[r²SCAN+SOC] TeBr (P-1, triclinic): hole effective mass (harmonic mean over directions) = 1.746 m_e
[r²SCAN] intermetallic Ta3Fe2Au (P4/mmm, tetragonal), at the lattice parameters of Zr3Fe2Au: DOS within ~0.2 eV of EF = 0.750 states/eV per atom, spin polarization near the Fermi level = 19.10 %, maximum local spin moment = 1.856 Bohr magnetons
[PBEsol] FeRh2Ge (Fm-3m) (remark: doubtful): DOS within ~0.2 eV of EF = 1.334 states/eV per atom
[GW (G₀W₀@r²SCAN)] Cs2NiTeO6 (P-3m1, trigonal), at 8 GPa: calculated smallest valence-to-conduction band gap at the same k-point = 4.121 eV
[r²SCAN] intermetallic La2Ir3CuTl4 (P-4m2, tetragonal): E_f = -0.13 eV per atom
[PBEsol] cesium tungsten oxide (Cs2WO3) (P-62c, hexagonal) (remark: doubtful): hole effective mass (harmonic mean over directions) = 1.820 m_e
[r²SCAN+rVV10] PdTeO3 (P2_1/m, monoclinic), (001)-plane biaxial strain: +2%, cell clamped out of plane: median ħω of optical transitions = 5.358 eV, strain energy = 2.530 meV/atom, average in-plane stress (tensile positive) = 1.601 GPa
[PBEsol] Sn2Ge2Si3 (R3m, rhombohedral), (0001)-plane biaxial strain: +1.6%, cell clamped out of plane: strain energy = 5.575 meV/atom, average in-plane stress (tensile positive) = 2.348 GPa
[vdW-DF] intermetallic Sc5Co (C2/m, monoclinic), (001) in-plane biaxial strain of -0.5%: DOS within ~0.2 eV of EF = 1.362 states/eV per atom
[LAK] MgNiC2O6 (R-3, rhombohedral): maximum local spin moment = 1.724 Bohr magnetons
[PET-OMat-S (machine-learned potential)] Cd3Zn2Se2Te3 (Imm2, orthorhombic): E_f = -0.52 eV per atom
[HSE06] K2TlPO4 (Imm2, orthorhombic), (001)-plane biaxial strain: +1.5%, cell clamped out of plane: mean nearest-neighbour (NN) spacing = 1.933 angstrom, min. O–1NN distance = 1.536 angstrom, d_max from O to its first coordination shell = 1.555 angstrom
[r²SCAN+D3(BJ)] C7H7NO2S4 (P21/c): average volume per atom = 11.8 Å3/atom [measured: volume 11.97 Å³/atom (100 K, diffraction)]
[HSE06+BSE] AgBC4PN3 (R3m, rhombohedral), +1.2% uniaxial strain parallel to [11-20]: Eb^exc of the direct-exciton ground state = 2.869 eV, E_opt (first bright exciton) = 3.628 eV
[LAK] magnesium lanthanum aluminum oxide (Mg2La3AlO8) (Amm2, orthorhombic): electron effective mass = 0.69 m_e
[optB86b-vdW] manganese copper carbide (Mn2CuC) (R-3m, rhombohedral): DOS within ~0.2 eV of EF = 0.581 states/eV per atom, Fermi velocity averaged over the Fermi surface = 2.789 10⁵ m/s, spin polarization near the Fermi level = -10.89 %, maximum local spin moment = 2.425 Bohr magnetons
[PET-OMAD-S (machine-learned potential)] yttrium nitride (Y5N) (R-3m, rhombohedral): E_f = -0.59 eV per atom
[PBEsol] gallium titanium oxide (Ga4TiO8) (C2/m, monoclinic), [001]–[010] shear strain: +4.5%: strain energy = 5.538 meV/atom, stress in shear = 3.493 GPa
[PBEsol] manganese iron silicide (MnFe2Si) (Pm-3m, cubic) (remark: not the ground state): net spin moment = 0.75 μ_B/atom [measured: MnFe2Si (Fm-3m): saturation moment per atom 0.4625 μB (2 K, spontaneous magnetization)]
[r²SCAN+rVV10] intermetallic Pt2NiCo3 (C2/m, monoclinic): E_f = -0.05 eV per atom
[r²SCAN] barium gallium selenide (BaGa2Se4) (Cccm, orthorhombic), (010) in-plane biaxial strain of +2.25%: electron effective mass = 0.41 m_e
[HISS] Hf2ZrTi3Sn3 (Amm2): DOS within ~0.2 eV of EF = 0.443 states/eV per atom
[vdW-DF] RhPtAl2 (P4/mmm): average volume per atom = 14.7 Å3/atom
[HISS] intermetallic Co3RuAl2 (Cm, monoclinic) (remark: doubtful: the cell isn't fully relaxed): average volume per atom = 13.1 Å3/atom